Simulation summary

With r2SCAN+rVV10, we obtain for La₂GaO₂Cl in #129 a largest local moment of 0.11 μB, a saturation magnetization of 0.00 T, a magnitude of the spin polarisation of the Fermi-level density of states of 0.00 % and an energy by which FM order is favored over the best competing order of -14 meV per magnetic atom.
With r2SCAN+U+rVV10, we obtain for tin tungstate in #198 a total magnetic moment per atom of 0.00 μB per atom.
With r2SCAN+rVV10, we obtain for LuAg3Sb2S6 in R-3 a B0 of 27 GPa.
Calculations on K₃Sc₈S₁₂ in #10 with r2SCAN meta-GGA yield a theoretical Eg of 0.00 eV.
Calculations on the (100) surface of CsPd2Rh2O8 in P42/m with r2SCAN meta-GGA yield a surface energy γ of 0.61 J/m2.
Calculations on Nb₂FeB₂ in #127 with r2SCAN meta-GGA yield a largest local moment of 2.34 μB, a saturation magnetization of 0.00 T, a magnitude of the spin polarisation of the Fermi-level density of states of 0.00 % and an energy by which FM order is favored over the best competing order of -50 meV per magnetic atom.
Calculations on La₂Th(001) in #71 with r2SCAN+rVV10 yield an electron work function of 3.01 eV.
Calculations on HfTi₂Sn₃B₂O₉N₂ in #143 with r2SCAN meta-GGA yield an atomic volume of 16.0 Å³/atom.
Calculations on H in an interstitial position (Hᵢ) in α-tetraarsenic tetrasulfide with the study of a defect (r2SCAN+rVV10, against HSE06's band edges) yield a defect formation enthalpy at mid-gap EF under the growth conditions most favourable to the defect of 1.53 eV.
With r2SCAN meta-GGA, we obtain for TaNbC₂ in #194 a slope of wavenumber versus pressure for the highest mode at the Brillouin zone centre of 2.91 cm⁻¹ per GPa, a Grüneisen constant of the highest-wavenumber vibration at the Brillouin zone centre of 1.29, a pressure slope dν/dP of the highest-wavenumber Raman band of 2.91 cm⁻¹ per GPa, a smallest zone-centre mode Grüneisen parameter γi (ω > 50 cm⁻¹) of 1.29, a B (hydrostatic compression) of 323 GPa and a frequency of the highest optical mode at q = 0 neglecting LO–TO splitting of 725 cm^-1.
With r2SCAN meta-GGA, we obtain for Li₂La₅Y₃Si₆O₂₄(O₂) in #143 a formation energy of -3.35 eV per atom.
With r2SCAN+U, we obtain for lithium titanium pyrophosphate in #4 an atomic volume of 12.2 Å³/atom.
Calculations on Nb₅Se₈ in #12 with r2SCAN+rVV10 yield an interlayer sliding barrier of 2.17 meV/Å^2 and a barrier height for layer gliding (at the higher-barrier gap where there are two) of 2.17 meV/Å^2.
With HISS, we obtain for ZnBeS₂ in #122 a theoretical bandgap energy Eg from HISS of 4.58 eV and a theoretical HISS minimum direct gap minus fundamental gap of 0.00 eV.
With r2SCAN meta-GGA, we obtain for LiMgAlNb₆O₁₁(001) in #11 (remark: may be polar) a surface energy γ of 1.55 J/m2.
Calculations on the (001) surface of Cr2Ge3O12 in I-4 with r2SCAN+rVV10 yield an electron affinity Eea calculated with a semilocal XC functional of 6.29 eV and an ionisation energy I at the semilocal level of 9.27 eV.
With r2SCAN meta-GGA, we obtain for La₂CuCoO₆ in #14 a total magnetic moment per atom of 0.00 μB per atom.
Calculations on SrAu₂SiS₄ in #23 with r2SCAN meta-GGA yield a formation energy of -0.93 eV per atom.
With r2SCAN+rVV10, we obtain for Rh₃Ge in #221 a theoretical density of 11.54 g cm⁻³, a cohesive energy of 5.57 eV per atom and an electronic DOS g(EF) of 1.162 per eV per atom.
With r2SCAN meta-GGA, we obtain for Sr₃Ni₄Ir₂As₆(011) in #71 (no spin) an electron work function of 3.84 eV.
Calculations on Ra₂P(0001) in #166 with r2SCAN+D4 yield a surface energy γ of 0.23 J/m2.
Calculations on Mg₂SnSe₄ in #74 with r2SCAN+rVV10 yield an atomic volume of 24.8 Å³/atom.
With r2SCAN meta-GGA, we obtain for Ac₄GeSe₃ in #139 a modulus of elasticity in shear of 35 GPa and a Young's modulus of 88 GPa.
Calculations on V2Mo2O11 in R-3m with r2SCAN+rVV10 yield a B0 of 67 GPa.
With r2SCAN meta-GGA, we obtain for alpha-aluminum oxide a B0 of 256 GPa. When it is measured, the bulk modulus is 251 GPa (corundum, adiabatic).
With r2SCAN meta-GGA, we obtain for Tl in P63/mmc a formation energy of 0.00 eV per atom.
Calculations on nickel metavanadate(001) in #12 with r2SCAN+rVV10 yield an ionisation energy I at the semilocal level of 6.78 eV and an electron affinity Eea calculated with a semilocal XC functional of 4.86 eV.
With r2SCAN meta-GGA, we obtain for the (113) surface of LiBeGaAs2 in P-4m2 a surface energy γ of 0.65 J/m2.
With r2SCAN+rVV10, we obtain for Bi₃O₄I in #33 a theoretical density of 8.00 g cm⁻³, a formation energy with respect to competing phases of 4 meV/atom and a cohesive energy of 3.84 eV per atom.
Calculations on Hg₂Ru₂O₇ in #227 with r2SCAN meta-GGA yield an atomic volume of 12.2 Å³/atom. Experiment gives it a volume of 12.06 Å³/atom (293 K, diffraction).
With r2SCAN+U, we obtain for the (001) surface of Mg13NbV6F40 in Pmmm a surface energy γ of 1.17 J/m2.
With an optimally tuned hybrid, we obtain for SiOS in #62 a theoretical Eg of 6.29 eV.